DFT results

When tetragonal Co5 Ge7 Rh16 (No. 123) is calculated with r²SCAN, the volume is 14.1 Å³ per atom. We ran r²SCAN on BaZr6Ta2Sb4S24 (P-31m) and found that its volume is 29.6 Å³ per atom. When SiC (51-layer polytype, R3m) is measured, the volume is 10.34 Å³/atom (diffraction). When SiC (P-3m1) is calculated with r²SCAN, the volume is 10.4 Å³ per atom. We ran r2SCAN+U on monoclinic Al3 O6 V1 (No. 12) and found that its volume is 9.9 Å³ per atom. When Na2InGaGe4N8 (Pc) is calculated with r2SCAN+rVV10, the volume is 12.3 Å³ per atom. When tetragonal Co5 Ge2 Sb1 (No. 140) is calculated with r²SCAN, the volume is 13.0 Å³ per atom. We ran r2SCAN+rVV10 on monoclinic Be1 Rb2 Se2 Si1 Te2 (No. 15) and found that its volume is 30.8 Å³ per atom. We ran r²SCAN on ZrGe3 (Cmcm) and found that its volume is 18.4 Å³ per atom. Experiment gives In1 K1 Se2 (C2/c) a volume of 31.17 Å³/atom (diffraction). We ran HSE06+D3 on monoclinic In1 K1 Se2 (No. 15) and found that its volume is 29.6 Å³ per atom. When hexagonal Ga1 Ni3 Sb1 (No. 187) is calculated with r²SCAN, the volume is 13.9 Å³ per atom. We ran r2SCAN+rVV10 on monoclinic Pt1 Te4 (No. 12) and found that its volume is 26.6 Å³ per atom. We ran r²SCAN on half-Heusler HfRhAs (No. 216) and found that its volume is 18.3 Å³ per atom.